Calculated properties

* PtCrO2 (R-3m, #166), on the lattice of PtCoO2: GGA-PBEsol magnetic moment 0.7 μB per atom
* zirconia (Pca2_1, #29), +1.6% uniaxial strain along [001]: GGA-PBE volume 12 Å³ per atom; vs measured: unstrained ZrO2 (Pca21): volume 11.28 Å³/atom (diffraction)
* AlBNSb (P3m1, #156): DFT-LDA (remark: without LO-TO splitting) highest zone-center phonon 829 cm⁻¹
* kalsilite (KAlSiO4) (P6_3, #173), -1% biaxial strain in the (0001) plane: GGA-PBEsol computed smallest direct gap 4.694 eV
* Ga4Al2P5Sb (Cm, #8), +1.6% biaxial strain in the (010) plane, other dimensions held: MACE-MPA-0 (machine-learned potential) energy relative to the unstrained cell 6.441 meV/atom, mean in-plane stress, positive in tension 2.816 GPa
* LiCl (P63mc), +1.6% uniaxial strain along [0001], other dimensions held: PBE0 computed smallest direct gap 8.011 eV; vs measured: unstrained LiCl (Fm-3m): band gap 9.5 eV (approximate, exciton absorption not clearly separated, optical absorption)
* fcc cobalt: WC density of states within about 0.2 eV of the Fermi level 1.135 states/eV per atom, mean Fermi velocity 3.770 10⁵ m/s, spin polarisation near the Fermi level -72.91 %, largest spin moment on one atom 1.659 μB; vs measured: Co (cubic close-packed (fcc), nanocrystalline, Fm-3m): ordered moment 1.8 μB (film, 21.6 nm, for Co, 300 K, SQUID magnetometry)
* Al4P2AsSb (Cm, #8): GFN1-xTB (tight binding) lowest optical phonon at the zone centre (negative if imaginary) 14.79 cm⁻¹